DFT results

We ran r²SCAN on Ba8In2Ga [C2/m] and found that its volume per atom is 45.9 Å³/atom.
When monoclinic CsNa2TlI4 [P2/m] is calculated with r2SCAN+rVV10, the volume per atom is 40.2 Å³/atom.
We ran r²SCAN on orthorhombic TaNbB [Cmcm] and found that its volume per atom is 13.7 Å³/atom.
We ran r2SCAN+rVV10 on monoclinic La6P5Te [C2/m] and found that its volume per atom is 28.6 Å³/atom.
When monoclinic C10H20O6 [P21] is calculated with r2SCAN+rVV10, the volume per atom is 7.9 Å³/atom.
When monoclinic Li4MgPoO6 [C2] is calculated with r²SCAN, the volume per atom is 9.7 Å³/atom.
When La2FeCo [R3m] is calculated with r2SCAN+rVV10, the volume per atom is 25.9 Å³/atom.
When Eu2H2BrCl [P4mm] is calculated with r²SCAN, the volume per atom is 19.8 Å³/atom.
We ran r²SCAN on orthorhombic V4Ge2C [Pbam] and found that its volume per atom is 12.8 Å³/atom.
When monoclinic La6Ge2SiSe3 [C2/m] is calculated with r2SCAN+rVV10, the volume per atom is 29.7 Å³/atom.
When triclinic C13H8N3O7Re [P-1] is calculated with r2SCAN+rVV10, the volume per atom is 11.2 Å³/atom.
We ran r²SCAN on tetragonal CaNi2GeAs [I4mm] and found that its volume per atom is 16.3 Å³/atom.
We ran r2SCAN+U+rVV10 on CsSrCrCl6 [P312] and found that its volume per atom is 33.9 Å³/atom.
We ran r²SCAN on monoclinic Zr4VSe8 [C2/m] and found that its volume per atom is 23.6 Å³/atom.
We ran r2SCAN+rVV10 on monoclinic Cs4Re6S13 [C2/c] and found that its volume per atom is 24.9 Å³/atom. In experiments on it, the volume is 25.29 Å³/atom (diffraction).
We ran r²SCAN on Au4SiSb [P-1] and found that its volume per atom is 20.4 Å³/atom.
When monoclinic Tl2In3GaI6 [C2/m] is calculated with r2SCAN+rVV10, the volume per atom is 40.1 Å³/atom.
When FeTa2Se6 [C2/m] is calculated with r2SCAN+rVV10, the volume per atom is 22.0 Å³/atom.
We ran r²SCAN on orthorhombic CrNiRh2 [Pmmm] and found that its volume per atom is 12.8 Å³/atom.
We ran r2SCAN+rVV10 on Pb2O3 [Cmcm] and found that its volume per atom is 15.0 Å³/atom. Measurements on Pb2O3 (P21/c) find a volume of 15.28 Å³/atom (diffraction).
When orthorhombic La2PdSi3 [Fmmm] is calculated with r²SCAN, the volume per atom is 22.1 Å³/atom.
When tetragonal BaAgSn3 [I4mm] is calculated with r²SCAN, the volume per atom is 29.0 Å³/atom.
When cubic GaTi4Se8 [F-43m] is calculated with r²SCAN, the volume per atom is 22.2 Å³/atom.
We ran r2SCAN+rVV10 on orthorhombic Ba2CrSe3 [Pnma] and found that its volume per atom is 29.8 Å³/atom.
We ran r2SCAN+rVV10 on monoclinic Au2GeV2Se4 [P21/c] and found that its volume per atom is 19.4 Å³/atom.
When tetragonal LaRhSbO [P4/nmm] is calculated with r²SCAN, the volume per atom is 20.2 Å³/atom.
We ran r²SCAN on Y6CTe3S2 [C2/m] and found that its volume per atom is 24.2 Å³/atom.
We ran r2SCAN+U on lindgrenite (Cu3Mo2O8(OH)2) and found that its volume per atom is 12.3 Å³/atom. Experimentally, it has a volume of 12.34 Å³/atom (diffraction).
When triclinic Lu2Te5O13 [P-1] is calculated with r2SCAN+rVV10, the volume per atom is 14.7 Å³/atom. As measured, it has a volume of 14.93 Å³/atom (diffraction).
We ran r2SCAN+U on monoclinic MnP2O7 [P21] and found that its volume per atom is 11.9 Å³/atom.
We ran r²SCAN on orthorhombic Zr3TaRu4 [Pmmm] and found that its volume per atom is 16.9 Å³/atom.
When hexagonal RbNpS2 [P63/mmc] is calculated with r2SCAN+rVV10, the volume per atom is 28.6 Å³/atom.